PBEsol run on InO3Sc(0001) surface (R-3), 9.6 Å film finished: E_surf = 1.22 J/m2
r2SCAN run on SiSn (R3m), substitutional antimony impurity at the tin site (site 4 of 5), 5% Sb finished: average DOS within approximately ±0.4 eV of the Fermi level = 0.114 states/eV per atom
PBEsol run on Ga3AlAs4 (Amm2), neutral Ga vacancy (site 1 of 2), 32-atom cell, from the pure elements (remark: doubtful) finished: formation energy E_f = 3.36 eV
HSE06@PBE run on monoclinic ZrO2 (P21/c), (010) surface, 10.5 Å film finished: ionisation energy = 4.84 eV
PBEsol run on Be3Mn (Pm-3m) finished: cell volume per atom = 8.4 A^3/atom
optB88-vdW run on Ti2Zr (P-6m2) finished: average DOS within approximately ±0.4 eV of the Fermi level = 1.257 states/eV per atom
PET-MAD-S 1.6 (machine-learned potential) run on AgAl6(11-20) surface (R-3), 3.8 Å film finished: E_surf = 1.04 J/m2
LDA run on GaGeLi(11-20) surface (P63mc), 6.3 Å film (remark: doubtful: it includes the strain energy of another functional's geometry) finished: E_surf = 0.92 J/m2
PBE run on MnO4Si (Cmmm) finished: unit-cell parameter a = 6.167 Å, unit cell dimension b = 6.187 Å, cell length c = 2.754 Å
PBE run on CoNiSi2(010) surface (Pmc21), 17.5 Å film finished: avg. NN distance rNN = 2.264 Å, height difference between the highest and lowest nuclei in the film = 16.50 Å, separation of the closest pair of atoms = 2.213 Å
LDA run on FeSi-type GeRu (remark: doubtful: the gap is so narrow that the bands may be crossed or inverted) finished: computed minimum direct energy gap = 0.244 eV [measured: band gap 0.15 eV (B20 cubic, ceramic, electrical resistivity)]
PET-OMAD-S (machine-learned potential) run on AuCuIn8 (C222) finished: G_Hill = 7.77 GPa, Young's modulus (Voigt–Reuss–Hill average) = 22.25 GPa